compound	space group	functional	remark	result	lab value
orthorhombic Cr5Mn	Cmmm	DFT-r2SCAN	doubtful	crystal density 6.566 g/cm³; average nearest-neighbor distance 2.578 Å; Mn–neighbour distance averaged over the 14 closest atoms 2.757 Å	-
rhombohedral Al3As5B2	R3m	DFT-r2SCAN	-	crystal density 4.114 g/cm³; average nearest-neighbor distance 2.234 Å; a 3.766 Å; lattice parameter c 47.04 Å; mean radius of the first coordination shell around the arsenic site 2.304 Å	-
TaCo2In	Fm-3m	DFT-r2SCAN	-	crystal density 11.97 g/cm³; average nearest-neighbor distance 2.651 Å; a 6.123 Å; ⟨dNN⟩ (Co site, 8-fold coordination) 2.651 Å	-
tetragonal Al3NbNiRh	I4/mmm	DFT-r2SCAN	-	crystal density 6.668 g/cm³; average nearest-neighbor distance 2.579 Å; a 4.127 Å; lattice parameter c 19.61 Å; Ni–neighbour distance averaged over the 8 closest atoms 2.530 Å; Rh–neighbour distance averaged over the 8 closest atoms 2.530 Å	-
TaCuSn	P63/mmc	DFT-r2SCAN	-	crystal density 11.95 g/cm³; average nearest-neighbor distance 2.691 Å; a 4.513 Å; lattice parameter c 5.723 Å; ⟨dNN⟩ (Ta site, 14-fold coordination) 2.957 Å	-
NbReS3Se	P3m1	r2SCAN+D3(BJ)	-	crystal density 6.628 g/cm³; average nearest-neighbor distance 2.446 Å; a 3.314 Å; lattice parameter c 11.96 Å; ⟨dNN⟩ (Nb site, 6-fold coordination) 2.466 Å	-
tetragonal AgHfSn2	P4/mmm	DFT-r2SCAN	-	crystal density 10.25 g/cm³; average nearest-neighbor distance 3.055 Å; a 4.585 Å; lattice parameter c 4.038 Å; ⟨dNN⟩ (Hf site, 12-fold coordination) 3.117 Å	-
B4P3N	Imm2	r2SCAN+rVV10	-	crystal density 2.124 g/cm³; average nearest-neighbor distance 1.638 Å; a 6.090 Å; b-axis lattice constant 7.365 Å; lattice parameter c 5.235 Å; N–neighbour distance averaged over the 3 closest atoms 1.477 Å	-
monoclinic HLaO2	P2_1/m	DFT-r2SCAN	-	crystal density 5.308 g/cm³; average nearest-neighbor distance 1.683 Å; a 4.447 Å; b-axis lattice constant 3.943 Å; lattice parameter c 6.425 Å; angle β between the conventional lattice vectors a and c 107.3 degrees	density = 5360 kg/m³ (monoclinic)
monoclinic BBiS4Sr	C2/m	DFT-r2SCAN	-	crystal density 4.345 g/cm³; average nearest-neighbor distance 2.190 Å; a 14.46 Å; b-axis lattice constant 6.200 Å; lattice parameter c 7.600 Å; angle β between the conventional lattice vectors a and c 102.2 degrees	-
tetragonal MnPrSi	P4/nmm	DFT-PBEsol	-	crystal density 6.904 g/cm³; average nearest-neighbor distance 2.569 Å; a 3.920 Å; lattice parameter c 7.010 Å; ⟨dNN⟩ (Mn site, 4-fold coordination) 2.375 Å	a = 4.124 Å
GaAl2N3	C222	DFT-r2SCAN	-	crystal density 4.270 g/cm³; average nearest-neighbor distance 1.900 Å; a 4.415 Å; b-axis lattice constant 13.24 Å; lattice parameter c 4.409 Å; ⟨dNN⟩ (N site, 4-fold coordination) 1.911 Å	-
tetragonal AgHf2Zr	P4/mmm	DFT-r2SCAN	-	crystal density 10.95 g/cm³; average nearest-neighbor distance 3.030 Å; a 3.189 Å; lattice parameter c 8.291 Å; ⟨dNN⟩ (Zr site, 8-fold coordination) 3.132 Å	-
orthorhombic NbRu5	Cmmm	DFT-r2SCAN	-	crystal density 11.60 g/cm³; average nearest-neighbor distance 2.640 Å; a 3.826 Å; b-axis lattice constant 11.75 Å; lattice parameter c 3.810 Å; ⟨dNN⟩ (Ru site, 12-fold coordination) 2.716 Å	-
rhombohedral BeCd2HgS4	R3m	DFT-PBEsol	-	crystal density 5.285 g/cm³; average nearest-neighbor distance 2.357 Å; a 3.941 Å; lattice parameter c 39.43 Å; ⟨dNN⟩ (Be site, 4-fold coordination) 2.268 Å	-
tetragonal GeMo3Si2	P4/mmm	DFT-r2SCAN	-	crystal density 8.075 g/cm³; average nearest-neighbor distance 2.634 Å; a 3.054 Å; lattice parameter c 9.188 Å; mean radius of the first coordination shell around the molybdenum site 2.789 Å	-